[r2SCAN+rVV10] ReTiB2 (space group Amm2): V/N = 9.9 Å3/atom
[PBEsol] ZnTa2O6 (space group P42/mnm), +1.5% uniaxial strain along [001]: V/N = 11.5 Å3/atom; vs expt.: unstrained ZnTa2O6 (Pbcn): volume = 11.32 Å³/atom (diffraction)
[PBEsol] Cu2PdSn (space group P4/mmm, #123): V/N = 14.5 Å3/atom
[r2SCAN+D3(BJ)] O2S (space group P1, #1), external pressure of 1 GPa: V/N = 16.3 Å3/atom; vs expt.: O2S (Aea2) at ambient pressure: volume = 18.45 Å³/atom (143 K, diffraction)